DFT results

PBE run on L12 TiZn3 (No. 221) finished: density of states N(E) averaged over approximately E_F ± 0.2 eV = 0.763 states/eV per atom, average band velocity magnitude at E_F = 3.664 10⁵ m/s
GW (G0W0 from PBE) run on r-BN (R3m) finished: theoretical direct gap E_g,dir = 6.430 eV; vs expt.: BN (hexagonal (h-BN), P63/mmc): smallest direct gap = 6.4 eV (film, 300 K, photocurrent spectroscopy)
CHGNet 0.3.0 (machine-learned potential) run on Si7C (No. 215), (001)-plane biaxial strain: -3% finished: strain energy per atom = 7.433 meV/atom, average in-plane stress (σ_xx + σ_yy)/2 (tensile > 0) = -2.068 GPa
PBEsol run on MnPtNi6 (No. 225), (111)-plane biaxial strain: +1.2% finished: a = 7.168 Å, ρ = 10.86 g cm⁻³, mean nearest-neighbor separation = 2.519 Å, minimum distance from Pt to its nearest neighbors = 2.519 Å, maximum first-shell bond length around platinum = 2.550 Å, strain along the (111) plane normal = -0.689 %
PBE+D3(BJ) run on γ-indium sulfide (No. 164), (0001)-plane biaxial strain: -2% finished: a = 3.732 Å, unit-cell edge length c = 9.098 Å, ρ = 4.931 g cm⁻³, mean nearest-neighbor separation = 2.563 Å, minimum distance from S to its nearest neighbors = 2.503 Å, maximum first-shell bond length around sulfur = 2.803 Å; vs expt.: unstrained In2S3 (γ, P-3m1): a = 3.8, c = 9.04 Å (high-temperature modification); unstrained In2S3 (γ, layered, P-3m1): density = 4.75 g/cm³ (stabilised with As)
r2SCAN run on Sr2MgB2Se6 (No. 12) finished: theoretical VBM–CBM gap = 1.42 eV
PBE+D3 run on zinc-blende InAs (F-43m), +1% biaxial strain in the (001) plane finished: average volume per atom = 29.4 Å^3/atom; vs expt.: unstrained InAs (F-43m): volume = 27.79 Å³/atom (diffraction)
PBE+U run on K6CoGe2O8 (P-1) finished: average volume per atom = 19.0 Å^3/atom
r2SCAN run on TiTaNbC3 (No. 107), (001)-plane biaxial strain: +0.8% finished: average volume per atom = 11.0 Å^3/atom
Tersoff (force field) run on Ge3Si5 (No. 38), +4.5% (001) biaxial strain, out-of-plane dimension fixed finished: strain energy per atom = 48.91 meV/atom, average in-plane stress (σ_xx + σ_yy)/2 (tensile > 0) = 7.568 GPa
LDA run on NaYAsBr (No. 160) finished: average volume per atom = 25.3 Å^3/atom
PBE+D3(BJ) run on Sn2Ge5Si (No. 6) finished: average volume per atom = 25.6 Å^3/atom
PBE run on BaSb2 (P6/mmm) finished: a = 5.195 Å, unit-cell edge length c = 4.702 Å, ρ = 5.754 g cm⁻³, mean nearest-neighbor separation = 3.270 Å
optB88-vdW run on Sn4Se5S3 (No. 8), ordering with Cm symmetry, 50% of pairs unlike finished: theoretical VBM–CBM gap = 0.56 eV
PBEsol run on wüstite (iron(II) oxide) finished: ρ = 6.222 g cm⁻³, mean nearest-neighbor separation = 2.124 Å, a = 4.249 Å, average distance from the Fe site to its 6 nearest neighbors = 2.124 Å; vs expt.: density = 5.745 g/cm³ (B1), a = 4.31 Å (wüstite, rock-salt, non-stoichiometric, iron-deficient)
PBE run on rutile SnO2 (P42/mnm) finished: electron effective mass m* = 0.16 m_0; vs expt.: electron mass = 0.3 m_e (density-of-states)
LDA run on RbBr (Pm-3m), -2% biaxial strain in the (001) plane finished: theoretical VBM–CBM gap = 4.16 eV; vs expt.: unstrained RbBr (NaCl structure, Fm-3m): band gap = 7.2 eV
r2SCAN run on cubic Laves phase SrPd2 (No. 227) finished: density of states N(E) averaged over approximately E_F ± 0.2 eV = 0.373 states/eV per atom
LDA run on ZrSn3C4 (No. 215), uniaxial strain ∥ [001]: +1.5%, transverse dimensions constant (remark: doubtful) finished: direction-averaged hole mass m_h (harmonic mean) = 0.709 m_0
PBE run on Zn2SnGeO6 (No. 146) finished: a = 5.211 Å, unit-cell edge length c = 13.75 Å, ρ = 6.442 g cm⁻³, mean nearest-neighbor separation = 1.967 Å
PBEsol run on rock-salt CsCl (Fm-3m) (remark: doubtful) finished: direction-averaged hole mass m_h (harmonic mean) = 1.797 m_0
PET-OMat-S (machine-learned potential) run on rhombohedral AgBiSe2 (R-3m) finished: average volume per atom = 25.2 Å^3/atom; vs expt.: volume = 24.77 Å³/atom (diffraction)
PBEsol run on YAlN2 (No. 123) finished: direction-averaged hole mass m_h (harmonic mean) = 0.226 m_0
r2SCAN run on CSi3 (No. 42) finished: density of states N(E) averaged over approximately E_F ± 0.2 eV = 0.246 states/eV per atom, average band velocity magnitude at E_F = 6.414 10⁵ m/s
r2SCAN run on CoPt2NiSi4 (No. 6) finished: average volume per atom = 13.4 Å^3/atom
PBEsol run on In2GaN3 (No. 139) finished: ρ = 8.103 g cm⁻³, mean nearest-neighbor separation = 2.172 Å, a = 3.216 Å, unit-cell edge length c = 13.53 Å, average distance from the In site to its 6 nearest neighbors = 2.286 Å
PBE run on α-ditungsten carbide (No. 164) finished: density of states N(E) averaged over approximately E_F ± 0.2 eV = 0.470 states/eV per atom, average band velocity magnitude at E_F = 6.880 10⁵ m/s
SevenNet-l3i5 (machine-learned potential) run on BaSrTi2S6 (P4/mmm) finished: ΔH_f = -1.58 eV/atom
MACE-MPA-0 (machine-learned potential) run on GeSi2N4 (No. 160) finished: average volume per atom = 9.0 Å^3/atom
PET-OMat-S (machine-learned potential) run on Ti3Ga (Fm-3m) finished: G_VRH = 31.54 GPa, isotropic Young's modulus in the Voigt–Reuss–Hill (VRH) scheme = 86.17 GPa, ΔE relative to P63/mmc = 122.3 meV/atom, ν (Hill average) = 0.366
PBE run on CsYTi2O6 (P4/mmm) finished: average volume per atom = 12.5 Å^3/atom
PBEsol run on TiWSn4 (Fdd2), +4.5% biaxial strain in the (001) plane finished: density of states N(E) averaged over approximately E_F ± 0.4 eV = 0.622 states/eV per atom, strain energy per atom = 49.55 meV/atom, average in-plane stress (σ_xx + σ_yy)/2 (tensile > 0) = 7.801 GPa